DFT results

* ZrSi2 (Cmcm), +1% biaxial strain in the (010) plane: MVS density of electronic states g(E) within roughly 0.2 eV on either side of the Fermi level 0.215 states/eV per atom
* RuOCl2 (Immm), at 6 GPa: vdW-DF-cx density of electronic states g(E) within roughly 0.2 eV on either side of the Fermi level 0.244 states/eV per atom, average Fermi velocity 7.188 10⁵ m/s
* Hf3Si2 (P4/mbm): optB88-vdW density of electronic states g(E) within roughly 0.2 eV on either side of the Fermi level 0.717 states/eV per atom
* LaWO4 (Cmmm): r²SCAN density of electronic states g(E) within roughly 0.2 eV on either side of the Fermi level 0.395 states/eV per atom, G_VRH 52.18 GPa, isotropic Young's modulus in the Voigt–Reuss–Hill (VRH) scheme 142.3 GPa, polycrystalline Poisson's ratio ν (Hill average) 0.364, speed of sound (longitudinal, polycrystalline) 5.742 km/s, polycrystalline transverse sound velocity 2.657 km/s
* La4Ir3Ga (Pmm2), at 3 GPa: r²SCAN density of electronic states g(E) within roughly 0.2 eV on either side of the Fermi level 0.557 states/eV per atom
* hexagonal diplatinum silicide, +1.5% shear strain between [1-100] and [11-20]: mBEEF density of electronic states g(E) within roughly 0.2 eV on either side of the Fermi level 0.202 states/eV per atom
* LaZnAl2Ga (I4mm): PBEsol density of electronic states g(E) within roughly 0.2 eV on either side of the Fermi level 0.328 states/eV per atom
* ZrFeZn5 (P4/mmm): PBEsol density of electronic states g(E) within roughly 0.2 eV on either side of the Fermi level 0.686 states/eV per atom, spin polarization near E_F -39.31 %, maximum local spin moment 2.082 μB
* HfIrAu (Cmcm): OFR2 density of electronic states g(E) within roughly 0.2 eV on either side of the Fermi level 0.462 states/eV per atom
* FeCo2Ge (P4/mmm), -1.6% biaxial strain in the (001) plane: PBEsol density of electronic states g(E) within roughly 0.2 eV on either side of the Fermi level 0.867 states/eV per atom, average Fermi velocity 2.454 10⁵ m/s, spin polarization near E_F -61.15 %, maximum local spin moment 2.649 μB, E_MCA (positive: easy axis, negative: easy plane) -0.057 meV/atom, K_u -0.813 MJ/m³
* Nb5Ir (C2/m): HISS density of electronic states g(E) within roughly 0.2 eV on either side of the Fermi level 0.427 states/eV per atom
* TiPtGe (P4/nmm): r²SCAN density of electronic states g(E) within roughly 0.2 eV on either side of the Fermi level 0.273 states/eV per atom
* NiAs-type PtSn (P6_3/mmc), +3.6% shear strain between [11-20] and [1-100]: LDA density of electronic states g(E) within roughly 0.2 eV on either side of the Fermi level 0.385 states/eV per atom, average Fermi velocity 9.311 10⁵ m/s, strain energy E_s 1.221 meV/atom, shear stress σ_s 0.689 GPa
* diiron boride (I4/mcm): rSCAN density of electronic states g(E) within roughly 0.2 eV on either side of the Fermi level 0.440 states/eV per atom, spin polarization near E_F -56.56 %, maximum local spin moment 2.490 μB [observed: ordered moment = 1.9 μB (tetragonal CuAl2-type, for Fe)]
* Sc3CoIn (P6_3/mmc): SCAN density of electronic states g(E) within roughly 0.2 eV on either side of the Fermi level 0.887 states/eV per atom
* TaPtSe3Te (Cm), -2% biaxial strain in the (100) plane: r²SCAN+D3(BJ) density of electronic states g(E) within roughly 0.2 eV on either side of the Fermi level 0.554 states/eV per atom, strain energy E_s 7.781 meV/atom, average in-plane stress (tensile positive) -2.697 GPa
* Ag8Cu (C2/m), +4.5% biaxial strain in the (100) plane, other dimensions held: r²SCAN density of electronic states g(E) within roughly 0.2 eV on either side of the Fermi level 0.263 states/eV per atom, strain energy E_s 42.89 meV/atom, average in-plane stress (tensile positive) 8.018 GPa
* Cu2Zn3Ga3 (R32), on the lattice of Ag2Zn3Ga3: LDA density of electronic states g(E) within roughly 0.2 eV on either side of the Fermi level 0.217 states/eV per atom
* antiperovskite tetramanganese nitride (Pm-3m): LDA+SOC density of electronic states g(E) within roughly 0.2 eV on either side of the Fermi level 1.714 states/eV per atom, maximum local spin moment 3.430 μB, largest absolute orbital contribution to an atom's magnetic moment 0.010 μB [observed: ordered moment = 0.9 μB (perovskite type, for Mn, Mn(f) site, antiparallel to Mn(e))]
* PtCoO2 delafossite, +3.38% shear strain between [1-100] and [0001]: HISS density of electronic states g(E) within roughly 0.2 eV on either side of the Fermi level 0.053 states/eV per atom, strain energy E_s 3.480 meV/atom, shear stress σ_s 3.276 GPa
* Sc5Co4Ga (P4/mmm), +1.6% uniaxial strain along [100]: r²SCAN density of electronic states g(E) within roughly 0.2 eV on either side of the Fermi level 0.378 states/eV per atom, spin polarization near E_F 16.19 %, maximum local spin moment 1.183 μB
* AlNb2Mo (Fm-3m): LDA density of electronic states g(E) within roughly 0.2 eV on either side of the Fermi level 1.044 states/eV per atom, average Fermi velocity 3.204 10⁵ m/s, energy per atom referenced to the Immm structure 65.23 meV/atom
* CrMoN2 (P4/mmm), at 9 GPa: r²SCAN (remark: doubtful) density of electronic states g(E) within roughly 0.2 eV on either side of the Fermi level 0.473 states/eV per atom, average Fermi velocity 4.664 10⁵ m/s, spin polarization near E_F -15.19 %, maximum local spin moment 2.624 μB
* BaLa2Co (R-3m): AM05 density of electronic states g(E) within roughly 0.2 eV on either side of the Fermi level 0.906 states/eV per atom, average Fermi velocity 3.118 10⁵ m/s
* CoPt3 (P4/nmm): r²SCAN-L density of electronic states g(E) within roughly 0.2 eV on either side of the Fermi level 1.340 states/eV per atom, spin polarization near E_F -21.04 %, maximum local spin moment 1.897 μB [observed: CoPt3 (Cu3Au type, Pm-3m): ordered moment = 1.64 μB (for Co, atomically ordered)]
* Tl4SSe (C2/m): HSE06 density of electronic states g(E) within roughly 0.2 eV on either side of the Fermi level 0.041 states/eV per atom
* Au3Ga2 (P-3m1): HSE06 density of electronic states g(E) within roughly 0.2 eV on either side of the Fermi level 0.234 states/eV per atom
* MgZnSSe (P2/m), at 6 GPa: r²SCAN density of electronic states g(E) within roughly 0.2 eV on either side of the Fermi level 0.114 states/eV per atom
* ScNiAl2 (Cmcm), +3.6% uniaxial strain along [100]: r²SCAN density of electronic states g(E) within roughly 0.2 eV on either side of the Fermi level 0.430 states/eV per atom, strain energy E_s 9.105 meV/atom, applied uniaxial stress (σ > 0 for tension) 5.192 GPa
* Ta4Fe5Ge (P4/mmm), on the lattice of V4Fe5Ge: PBEsol density of electronic states g(E) within roughly 0.2 eV on either side of the Fermi level 0.703 states/eV per atom, spin polarization near E_F 54.68 %, maximum local spin moment 0.818 μB
* LaCu5 (F-43m): vdW-DF-cx density of electronic states g(E) within roughly 0.2 eV on either side of the Fermi level 0.486 states/eV per atom
* Ru2Co2Cu2AlGa (P4mm): HSE06 density of electronic states g(E) within roughly 0.2 eV on either side of the Fermi level 0.365 states/eV per atom, spin polarization near E_F -44.56 %, maximum local spin moment 1.796 μB